Calculated properties

KN3 [#166]
functional: WC
electron band mass: 1.24 m_0

ilmenite-type MgGeO3 [#148], +0.5% uniaxial deformation along [0001]
functional: WC
calculated band gap E_g: 3.98 eV
lab value: unstrained MgGeO3 (Pbca): optical gap = 5.68 eV (polycrystal, 295 K, diffuse reflectance)

NaBaSrO6I [#216]
functional: MACE-MPA-0 (machine-learned potential)
mean atomic volume: 14.5 Å^3/atom

RePt8 [#139]
functional: HSE
mean atomic volume: 15.0 Å^3/atom

SrZrP2O8 [P-3]
functional: GGA-PBEsol
softest optical mode frequency at q = 0 (negative if unstable): -57.20 cm⁻¹
one-third of the trace of the high-frequency dielectric tensor: 3.208
zero-frequency electronic refractive index (directional average): 1.791
birefringence Δn (n_e − n_o): -0.006

Nb5Ti [#12]
functional: GGA-PBEsol
remark: without LO-TO splitting
highest phonon wavenumber at q = 0 (without LO–TO splitting): 199 cm⁻¹

Be2CdZn2S5 [#160]
functional: HSE
mean atomic volume: 18.6 Å^3/atom

SrBi2O4 [#12], in the unit cell of CaBi2O4
functional: GGA-PBEsol
softest optical mode frequency at q = 0 (negative if unstable): 66.12 cm⁻¹
one-third of the trace of the high-frequency dielectric tensor: 5.183
zero-frequency electronic refractive index (directional average): 2.277

SrLaNb2O6 [#121]
functional: r²SCAN
DOS near E_F (about ±0.2 eV): 0.359 states/eV per atom

hexagonal CdSe
functional: PET-MAD-S 1.6 (machine-learned potential)
mean atomic volume: 28.8 Å^3/atom
lab value: volume = 28.05 Å³/atom (diffraction)

Zn6S3Se2Te [#115]
functional: GGA-PBEsol
elastic tensor component C33: 91.65 GPa
elastic tensor component C44: 40.19 GPa
ν_VRH: 0.307
longitudinal wave velocity of the polycrystalline aggregate: 4.668 km s⁻¹
transverse wave speed c_T in a polycrystalline solid: 2.464 km s⁻¹
θ_D^el: 294.6 K

HfAu [#129]
functional: MS2
formation enthalpy: -0.58 eV atom⁻¹

AuHg2GaTe4 [#121]
functional: GGA-PBEsol
mean atomic volume: 31.9 Å^3/atom

AlBAs2 [#115], (001) in-plane biaxial strain of -0.5%
functional: TM
calculated band gap E_g: 0.56 eV

TiPt2Se3Te3 [#156]
functional: r2SCAN+D3(BJ)
mean atomic volume: 23.6 Å^3/atom

Cd2HgSeTe2 [C2]
functional: r²SCAN
formation enthalpy: -0.42 eV atom⁻¹

CsZnBiF6 [#149]
functional: HSE
remark: without LO-TO splitting
highest phonon wavenumber at q = 0 (without LO–TO splitting): 438 cm⁻¹

wurtzite ZnS [P63mc], +2.4% uniaxial strain along [11-20]
functional: HSE
calculated lowest direct bandgap: 3.212 eV
lab value: unstrained ZnS (2H, P63mc): band gap = 3.91 eV (2 K, gap at Gamma)

Zr3Ti3Te4 [#38]
functional: LDA
remark: doubtful
DOS near E_F (about ±0.2 eV): 0.679 states/eV per atom

Rb2In2PbSn [#99], +5.4% [001]/[110] shear strain
functional: HSE
energy relative to the unstrained structure: 2.372 meV per atom
τ: 0.393 GPa

Pb3Ge5 [Amm2]
functional: LDA
mean atomic volume: 27.3 Å^3/atom

Si3GeSn2 [P3m1]
functional: WC
calculated band gap E_g: 0.00 eV

WNi3In2 [#123]
functional: HSE
elastic tensor component C33: 202.7 GPa
elastic tensor component C44: 92.87 GPa
ν_VRH: 0.338
longitudinal wave velocity of the polycrystalline aggregate: 4.662 km s⁻¹
transverse wave speed c_T in a polycrystalline solid: 2.309 km s⁻¹
θ_D^el: 317.7 K

Nb4Cr [#87]
functional: GGA-PBEsol
softest optical mode frequency at q = 0 (negative if unstable): 155.3 cm⁻¹

NaSr2InI4Br2 [#1]
functional: r²SCAN
ε(0): 9.3

PbGe3 [P-4m2]
functional: HSE
DOS near E_F (about ±0.2 eV): 0.050 states/eV per atom

IrAsSe [P213]
functional: MACE-MPA-0 (machine-learned potential)
formation enthalpy: -0.51 eV atom⁻¹

InGaAl2N4 [#12], at 12 GPa
functional: GGA-PBEsol
remark: without LO-TO splitting
highest phonon wavenumber at q = 0 (without LO–TO splitting): 723 cm⁻¹

Cu2HgSiSTe2Se [#8], +1.2% [001]/[010] shear strain
functional: r2SCAN+D4
energy relative to the unstrained structure: 0.292 meV per atom
τ: 0.324 GPa

LuRhF6 [#148]
functional: PET-MAD-S 1.6+D3(BJ) (machine-learned potential)
softest optical mode frequency at q = 0 (negative if unstable): 131.5 cm⁻¹

MgSc2Pd3 [P4/mmm], at 5 GPa
functional: r2SCAN+SOC
remark: doubtful
DOS near E_F (about ±0.2 eV): 0.449 states/eV per atom

WTa3Se4Te4 [#156]
functional: SCAN+rVV10
formation enthalpy: -0.43 eV atom⁻¹